First-principles data

We ran DFT-r2SCAN on tetragonal Al3LaMg4 (P4/mmm) and found that its D_calc is 2.729 g/cm^3, its average nearest-neighbor distance is 2.817 Å, its cell parameter a is 4.599 Å, its c lattice constant is 9.122 Å and its average distance from the Al site to its first coordination shell is 2.751 Å. When ZnYAlSeTe3 (P1) is calculated with MACE-MPA-0 (machine-learned potential), the bulk elastic modulus is 37 GPa. When MoCo5 (Cmmm) is calculated with DFT-PBEsol, the formation enthalpy is 0.03 eV per atom. When monoclinic Fe2YbO4 (C2/m) is calculated with DFT-HSE06 (remark: 4f moments left out), the largest single-site spin moment (m_max) is 4.082 μ_B. When cubic Pd7Ta (Fm-3m) is calculated with MS-B86bl, the theoretical E_gap is 0.00 eV. When MnAu2Sn (Fm-3m) (+1.5% uniaxial strain along [111], other dimensions held) is calculated with DFT-PBEsol, the mean density of states in a window of roughly ±0.2 eV centred on E_F is 0.311 states/eV per atom, the average Fermi velocity is 8.008 10⁵ m/s, the spin polarization ratio near the Fermi energy is -38.61 %, the largest single-site spin moment (m_max) is 3.919 μ_B, the MAE (positive for easy axis) is 0.030 meV per atom and the uniaxial magnetocrystalline anisotropy constant K_u (positive for easy axis) is 0.264 MJ/m³. When alpha-trilithium nitride (biaxial ε_∥ = -1%, (0001) plane) is calculated with DFT-PBEsol, the static dielectric constant is 10.8. As measured, unstrained Li3N (P6/mmm) has a static permittivity of 6 (along c, infrared reflectivity). We ran PET-OMat-S (machine-learned potential) on rhombohedral MoTi4 (R-3m) and found that its average volume per atom is 16.7 Å³ per atom. We ran DFT (LDA) on NiO2 (P42/mnm) and found that its average volume per atom is 8.5 Å³ per atom. When orthorhombic SiSn (Pnnm) is calculated with r²SCANh, the theoretical minimum vertical band gap is 1.304 eV. When bromellite (beryllia) (uniaxially strained by -2.4% along [1-100]) is calculated with HSE12s, the theoretical E_gap is 10.13 eV. Measurements on unstrained BeO (wurtzite, P63mc) find a band gap of 10.5 eV (approximate value). We ran DFT-r2SCAN on hexagonal HfIn2CdO6 (P-6m2) and found that its mean density of states in a window of roughly ±0.2 eV centred on E_F is 0.104 states/eV per atom.